| formula | symmetry | functional | remark | result | experimental value |
|---|---|---|---|---|---|
| spinel CdGa2O4 | Fd-3m | DFT-PBE | - | density 6.256 g/cm³; mean distance to the nearest neighbour 2.061 Å; lattice constant a 8.754 Å; mean distance from the Ga site to its 6 nearest neighbours 2.043 Å | density 6.62 g/cm³ (spinel, X-ray density), a = 8.601 Å (diffraction) |
| tetragonal SnMgO₂ | P4mm | DFT (LDA) | doubtful: it includes the strain energy of another functional's geometry | formation energy -2.07 eV per atom | - |